Simulation summary

Calculations on Sr$_{2}$RuGa (space group R3m, #160) with SevenNet-l3i5 (machine-learned potential) (remark: without LO-TO splitting) yield a highest zone-center phonon frequency of 266 cm-1.
With r²SCAN, we obtain for wurtzite ZnTe (space group P63mc) (+1.2% biaxial strain in the (0001) plane) a volume of 29.1 Å³/atom. Measurements on unstrained ZnTe (P63mc) find a volume of 27.59 Å³/atom (diffraction).
Calculations on Ti$_{2}$NiH$_{2}$ (space group I4/mmm, #139) with rev-vdW-DF2 yield a density of states within about 0.2 eV of the Fermi level of 0.927 states/eV per atom.
Calculations on Ga$_{4}$NP$_{2}$Bi (space group Pmm2, #25) with WC yield a density of states within about 0.2 eV of the Fermi level of 0.231 states/eV per atom.